Simulation summary

## TiNBr (No. 65), at a pressure of 6 GPa
DFT-HSE06 results
computed band gap: 0.0 eV

## Ga<sub>3</sub>PAs<sub>2</sub> (No. 36)
optB86b-vdW results
computed smallest direct gap: 0.847 eV

## CdZnTe<sub>2</sub> (cadmium zinc telluride) (No. 115), (110) plane strained biaxially by -2.4%
DFT-PBEsol results
lowest optical phonon at the zone centre (negative if imaginary): 39.17 cm⁻¹

## TaWMo<sub>2</sub> intermetallic (No. 10)
SCAN results
density of states within about 0.2 eV of the Fermi level: 0.389 states/eV per atom
mean Fermi velocity: 7.654 10⁵ m/s

## NaLiNb<sub>2</sub>Se<sub>6</sub> (sodium lithium niobium selenide) (No. 146)
MACE-MPA-0+D3(BJ) (machine-learned potential) results
remark: doubtful: the cell is unstable against strain in DFT
shear modulus (Hill average): 5.60 GPa
Young's modulus (Hill average): 16.11 GPa
elastic constant C11: 60.87 GPa
elastic constant C12: 33.23 GPa
elastic constant C13: 33.25 GPa
elastic constant C33: 65.80 GPa

## MnFe<sub>2</sub>CoNi<sub>8</sub> intermetallic (No. 25)
RPBE results
density of states within about 0.4 eV of the Fermi level: 0.790 states/eV per atom
spin polarisation near the Fermi level: -41.59 %
largest spin moment on one atom: 3.381 μB

## hcp Al (P63/mmc)
rev-vdW-DF2 results
lowest optical phonon at the zone centre (negative if imaginary): 124.1 cm⁻¹

## KNaF<sub>2</sub> (potassium sodium fluoride) (No. 166)
SevenNet-0+D3(BJ) (machine-learned potential) results
lowest optical phonon at the zone centre (negative if imaginary): 131.1 cm⁻¹

## Co<sub>2</sub>Al<sub>5</sub> intermetallic (No. 194)
DFT-r2SCAN results
computed band gap: 0.0 eV

## TiSiC<sub>2</sub> (No. 156), (11-20) plane strained biaxially by +1.6%
DFT-PBEsol results
strain normal to the (11-20) plane: -1.138 %

## In<sub>4</sub>Ga<sub>3</sub>As<sub>7</sub> (indium gallium arsenide) (No. 160)
SevenNet-l3i5+D3(BJ) (machine-learned potential) results
lowest optical phonon at the zone centre (negative if imaginary): 25.12 cm⁻¹

## Sc<sub>2</sub>Zn<sub>2</sub>CP<sub>2</sub> (No. 187), (0001) plane strained biaxially by -2.4%
DFT-PBE results
volume: 16 Å³ per atom

## LaOCl (No. 129)
SCAN results
volume: 19 Å³ per atom
measured: volume = 19.47 Å³/atom (293 K, diffraction)

## Cd2AsCl (P3m1), +2.4% biaxial strain in the (0001) plane, other dimensions held
PET-OMAD-S+D3(BJ) (machine-learned potential) results
energy relative to the unstrained cell: 10.95 meV/atom
mean in-plane stress, positive in tension: 2.514 GPa

## SnGe2O6 (C222)
PBE0 results
computed smallest direct gap: 5.141 eV

## In<sub>3</sub>GaP<sub>2</sub>As<sub>2</sub> (No. 160)
PET-OMAD-S (machine-learned potential) results
bulk modulus: 61 GPa

## KCuVN<sub>2</sub> (potassium copper vanadium nitride) (No. 115), (001) plane strained biaxially by -0.5%
DFT-r2SCAN results
remark: doubtful
spin polarisation near the Fermi level: 94.10 %
largest spin moment on one atom: 1.105 μB

## rock salt NbC (No. 225), at the lattice parameters of NbN
PW91 results
density of states within about 0.2 eV of the Fermi level: 0.367 states/eV per atom
mean Fermi velocity: 8.042 10⁵ m/s

## ZrTiSn<sub>2</sub>S<sub>8</sub> (zirconium titanium tin sulfide), free-standing 2D crystal, isotropic in-plane strain of +4%
DFT-PBE results
mean electron mass: 0.58 electron masses

## Pb<sub>2</sub>TiRuO<sub>6</sub> (lead titanium ruthenium oxide) (No. 25), (001) plane strained biaxially by +0.8%
DFT-r2SCAN results
net moment: 0.2 μB per atom

## Ge<sub>7</sub>Si<sub>3</sub> (No. 160)
GFN1-xTB (tight binding) results
shear modulus (Hill average): 37.25 GPa
Young's modulus (Hill average): 95.55 GPa
elastic constant C11: 128.0 GPa
elastic constant C12: 48.91 GPa
elastic constant C13: 43.28 GPa
elastic constant C33: 132.5 GPa

## ZnCdSn<sub>2</sub>O<sub>6</sub> (zinc cadmium tin oxide) (No. 8), [001] axis strained uniaxially by -2.25%
SevenNet-l3i5 (machine-learned potential) results
volume: 14 Å³ per atom

## alpha-quartz SiO<sub>2</sub>
SevenNet-l3i5 (machine-learned potential) results
energy relative to the I-4m2 structure: -20.93 meV/atom

## CrNbS4, sheet, on the lattice of CrNbSe4
optB86b-vdW results
density of states within about 0.2 eV of the Fermi level: 0.382 states/eV per atom
spin polarisation near the Fermi level: 51.35 %
largest spin moment on one atom: 2.680 μB

## FeBN<sub>2</sub> (No. 187)
DFT (LDA) results
remark: doubtful: it relaxed to a cell whose proportions differ from the given one's by over 8%
volume: 10 Å³ per atom

## Hg<sub>3</sub>S<sub>2</sub>Se (No. 164)
PET-OMAD-S (machine-learned potential) results
volume: 21 Å³ per atom

## ZrTiH<sub>2</sub> (zirconium titanium hydride) (No. 47), [010] axis strained uniaxially by +2%
RPBE results
computed band gap: 0.0 eV

## NiMn intermetallic (No. 166), (0001) plane strained biaxially by +1.5%
DFT (LDA) results
computed band gap: 0.0 eV
measured: unstrained NiMn (L1_0, P4/mmm): band gap = 0 eV (a metal, no gap)

## SrSmNiO<sub>4</sub> (strontium samarium nickel oxide) (No. 63)
PBE+U results
energy of formation: -2.6 eV per atom

## IrCoSi2 (Pmc21)
DFT-PBE results
energy of formation: -0.6 eV per atom

## ZnSiPAs (No. 160), (0001) plane strained biaxially by -3%
DFT-PBE results
volume: 20 Å³ per atom

## Nb<sub>2</sub>W<sub>2</sub>S<sub>7</sub>Se (No. 6), [100] axis strained uniaxially by -1.2%
PBE+D3(BJ) results
lattice constant a: 5.558 Å
lattice constant b: 3.250 Å
lattice constant c: 12.06 Å
density: 6.532 g/cm³
mean distance to the nearest neighbour: 2.427 Å
shortest distance from Se to its first shell of neighbours: 2.538 Å